Calculated properties

With HISS, we obtain for CuInTe2 [I-42d] (-2% uniaxial strain along [100]) a volume per atom of 30.0 Å^3/atom. In the lab, unstrained CuInTe2 (I-42d) shows a volume of 29.33 Å³/atom (diffraction).
With r2SCAN meta-GGA, we obtain for HgAs2 [Pna21] (remark: doubtful) a direction-averaged hole mass m_h (harmonic mean) of 0.408 m₀.
With PET-OMat-S (machine-learned potential), we obtain for monoclinic AlB3Sb4 [Cm, no. 8] a formation energy of 0.38 eV atom⁻¹.
Calculations on rhombohedral C4HfSi3 [R3m, no. 160] with r2SCAN meta-GGA yield a formation energy of -0.21 eV atom⁻¹.
Calculations on orthorhombic N5Nb2Ta [Cmc2_1, no. 36] with HSE06 hybrid DFT yield a volume per atom of 12.7 Å^3/atom.
With HSE06 hybrid DFT, we obtain for monoclinic Cd4S3SeTe2Zn2 [C2, no. 5] a maximum phonon frequency at Γ (simulation cell) of 277.0 cm-1 and a mixing enthalpy with respect to Imm2 Cd2ZnS2Te and Imm2 Cd2ZnSe2Te of 1.931 meV per atom.
With HSE06 hybrid DFT, we obtain for orthorhombic BaHgSb2Sr [Cmc2_1, no. 36] (remark: doubtful: it includes the strain energy of another functional's geometry) a formation energy of -0.98 eV atom⁻¹.
Calculations on monoclinic Mg6SSe4Te [Cm, no. 8] with PET-OMat-S (machine-learned potential) yield a Hill shear modulus of 14.95 GPa, a Hill-averaged Young's modulus of 40.29 GPa, a ν_VRH of 0.347, a polycrystalline longitudinal sound velocity of 4.516 km/s, a polycrystalline transverse sound velocity of 2.183 km/s and a Debye temperature Θ_D from the average sound velocity of 242.3 K.
Calculations on Na2GeBr3Cl [Amm2] with r2SCAN meta-GGA yield a direction-averaged hole mass m_h (harmonic mean) of 1.506 m₀ and a maximum phonon frequency at Γ (simulation cell) of 201.8 cm-1.
Calculations on trigonal Ba2H2S [P-3m1, no. 164] (at 6 GPa) with DFT (PBEsol) (remark: without LO-TO splitting) yield a top zone-centre optical mode of 837 cm-1.
Calculations on tetragonal AgAs2Ga3Se2 [P-4m2, no. 115] with PET-MAD-S 1.6+D3(BJ) (machine-learned potential) yield a formation energy of -0.47 eV atom⁻¹.
Calculations on orthorhombic ordered CaHf0.5Zr1.5Ir2 [C222, no. 21] with DFT (PBEsol) yield a volume per atom of 21.8 Å^3/atom.
With HSE06 hybrid DFT, we obtain for tetragonal Ga3HgTi4 [I4/mmm, no. 139] a softest optical mode frequency at q = 0 (negative if unstable) of 95.28 cm-1.
Calculations on tetragonal Na2PS4Tl [I-42m, no. 121] with TPSS (remark: doubtful: it includes the strain energy of another functional's geometry) yield a formation energy of -0.74 eV atom⁻¹.
With rVV10, we obtain for monoclinic BiSbSe3 [P2/m, no. 10] a Hill shear modulus of 22.08 GPa, a Hill-averaged Young's modulus of 55.64 GPa, a maximum phonon frequency at Γ (simulation cell) of 181.7 cm-1, a mixing enthalpy with respect to R-3m Bi2Se3 and R-3m Sb2Se3 of 1.091 meV per atom and a ν_VRH of 0.260.
Calculations on tetragonal Ge2W [I4/mmm, no. 139] (+2% biaxial strain in the (001) plane, other dimensions held) with DFT-LDA yield a theoretical bandgap energy of 0.00 eV.
With DFT-LDA, we obtain for MgCdSn2Bi4 [I-4] a density of states within about 0.2 eV of the Fermi energy of 0.043 states/eV per atom.
With r2SCAN meta-GGA, we obtain for B3P2Sb [Imm2] a softest optical mode frequency at q = 0 (negative if unstable) of 184.4 cm-1, an average κ_L at 300 K of 140.7 W/m-K and a mean phonon thermal conductivity κ_ph at 300 K, excluding phonon-isotope scattering of 156.5 W/m-K.
Calculations on orthorhombic CaFH3K2 [Immm, no. 71] (+1% biaxial strain in the (001) plane, other dimensions held) with DFT-LDA yield an elastic strain energy of 0.948 meV per atom and a mean in-plane normal stress in the tension-positive convention of 0.838 GPa.
Calculations on Cs2KAlCl6 [Fm-3m] with r2SCAN meta-GGA yield a volumetric mass density of 3.006 g cm⁻³, a mean nearest-neighbour distance of 2.687 angstrom, a lattice parameter a of 10.64 angstrom and an avg. 1NN shell distance (Cl site) of 2.334 angstrom.
With PET-OMAD-S (machine-learned potential), we obtain for Li2BeS2 [Ibam] a bulk modulus of 46 GPa.
With r2SCAN meta-GGA, we obtain for V4Rh [I4/m] a volume per atom of 13.2 Å^3/atom.
Calculations on monoclinic NbP2 [C2/m, no. 12] (+1% biaxial strain in the (001) plane, other dimensions held) with AM05 yield an elastic strain energy of 3.488 meV per atom and a mean in-plane normal stress in the tension-positive convention of 3.861 GPa.
With r2SCAN meta-GGA, we obtain for tetragonal Ag2MgS4Sn [I-42m, no. 121] (remark: doubtful) a phonon thermal conductivity perpendicular to the c-axis at 300 K of 1.225 W/m-K and a mean phonon thermal conductivity κ_ph at 300 K, excluding phonon-isotope scattering of 1.092 W/m-K.